First-principles data

crystal & symmetry & case & functional & remark & result & experiment \\
\hline
Al1 Pd1 S2 & P2_1/m & - & r²SCAN & - & formation energy -0.7 eV atom⁻¹ & - \\
Cu2 Mg1 Os1 Zr2 & P-3m1 & - & r²SCAN & - & volume 17 Å³/atom & - \\
Cl2 Fe2 O5 Sr3 & I4/mmm & - & r2SCAN linear response, mean field & - & T_N^MFA (linear response) 1157 K & - \\
B4 Fe1 Mn1 W4 & P4/m & - & r2SCAN with spin-orbit coupling in second variation & - & orbital magnetic moment of the most magnetic atom (r2SCAN) 0.091 μ_B & - \\
Cl4 Mn1 Sr1 & I4_1/a & - & r2SCAN+U+rVV10 & - & calculated energy gap 5.1 eV & - \\
Rb3 Se4 Ta1 & R3c & - & GGA-PBE & - & calculated lowest direct bandgap 2.19 eV & - \\
Bi2 Ni3 S2 & C2/m & - & r²SCAN & - & volume 18 Å³/atom & volume = 18.28 Å³/atom (diffraction) \\
B2 Mn1 O4 & I-4 & double counting: following, kelvin: 600 & PBEsol+DMFT at 600 K & - & smaller of the magnetic-ion shares of the valence and conduction band edge states in DMFT, taken as 0 when no gap exists or a wide band sets it 60 %; mean persistent Mn moment (DMFT) 4.9 μ_B & - \\
K2TiP2 & P-4m2 & - & DD-r2SCANH & - & DD-r2SCANH minimum direct gap minus fundamental gap 0.25 eV & - \\
S4 Tc1 Y2 & Cmc2_1 & - & r2SCAN+rVV10 & - & D_calc 4.84 g/cm³; ΔE vs. competing phases 157 meV per atom; E_coh 5.68 eV atom⁻¹ & - \\
ordered TlAgTe0.5S0.5 & Pm & - & r2SCAN+rVV10 & - & formation energy -0.2 eV atom⁻¹ & - \\
FeThI5Br & Cc & - & r2SCAN+U & the magnetic order is undecided & magnetic moment per atom 0.0 μB per atom & - \\
Fe3 Ge2 Ti2 & R3m & - & GGA-PBE & - & D_calc 7.18 g/cm³; ΔE vs. competing phases 103 meV per atom; E_coh 5.08 eV atom⁻¹; density of states at the Fermi level 0.81 per eV per atom & - \\
Ba1 Fe2 K1 N1 O3 & P-1 & - & r²SCAN & - & maximum local magnetic moment 3.22 μ_B; magnetisation μ0M 0.00 T; energy of the lowest non-ferromagnetic order relative to the ferromagnetic state -584 meV per magnetic atom & - \\
CuCr2Se3Br & Ima2 & - & r²SCAN & - & magnetic moment per atom 0.9 μB per atom & CuCr2Se3Br (spinel, Fd-3m): saturation moment per atom = 0.75 μB \\
CoMnO3 & R-3 & - & GGA-PBE & - & volume 10 Å³/atom & - \\
Cu1 Mn2 Ni2 & I4mm & - & r²SCAN & - & D_calc 7.95 g/cm³; E_coh 4.11 eV atom⁻¹; density of states at the Fermi level 0.256 per eV per atom & - \\
K1 Tl1 & Pm-3m & - & r²SCAN & - & volume 37 Å³/atom & - \\
C2 Cl2 F1 N1 S1 & P2_12_12_1 & - & r2SCAN+D4 & - & formation energy -0.2 eV atom⁻¹ & - \\
CoB & I41/amd & - & r²SCAN & - & maximum local magnetic moment 0.34 μ_B; absolute DOS spin polarization at EF 26 % & - \\
Fe2 Rh1 Sn1 & F-43m & - & GGA-PBE & - & volume 15 Å³/atom & - \\
As1 Bi1 Sn1 Te1 & F-43m & - & r2SCAN+rVV10 & - & calculated energy gap 0.0 eV & - \\
As1 Na3 & Fm-3m & - & HSEsol & - & volume 22 Å³/atom & As1 Na3 (P63/mmc): volume = 25.17 Å³/atom (diffraction) \\
Cd1 La2 Ru2 & P4/mbm & - & r²SCAN & - & calculated energy gap 0.0 eV & - \\